KAu2SbSe4 [I-42m, No. 121], in the KAg2SbSe4 lattice
functional: DFT-PBEsol
remark: without LO-TO splitting
ω_max(Γ): 215 1/cm

NaLi2LaP2 [P-3m1, No. 164]
functional: DFT-PBEsol
remark: doubtful
ε_s: 26.3

fluorite-type AuIn2
functional: PBEsol+D3
lowest Γ-point phonon frequency excluding acoustic modes (imaginary reported as negative): 123.9 1/cm

VInSbF6 [P3]
functional: DFT-PBEsol
heat of formation: -2.13 eV per atom

Co4AlInGaGe [Pmm2, No. 25]
functional: DFT-HSE06
magnetization M: 0.47 μB per atom

ScSb3Se2Te4 [R3m, No. 160]
functional: rVV10
remark: doubtful: the gap is so narrow that the bands may be inverted
electron effective mass: 0.23 m0

ScPo [P63/mmc]
functional: PET-MAD-S 1.6 (machine-learned potential)
average volume per atom: 28.3 Å³/atom
expt.: volume 26.50 Å³/atom (diffraction)

ZnBr3 [C2, No. 5], in the CdBr3 lattice
functional: HSE12
remark: doubtful: it relaxed to a cell whose proportions differ from the given one's by over 8%; without LO-TO splitting
ω_max(Γ): 218 1/cm

CaAg3Al2 [Cmmm, No. 65]
functional: DFT-r2SCAN
heat of formation: -0.28 eV per atom

SrAl2C2 [P-3m1, No. 164]
functional: DFT (LDA)
heat of formation: -0.16 eV per atom

AlNiCu4 [P4/mmm]
functional: SevenNet-l3i5 (machine-learned potential)
heat of formation: -0.04 eV per atom

TaW3N4 [Amm2, No. 38]
functional: DFT-PBEsol
elastic Debye temperature θ_D: 536.7 K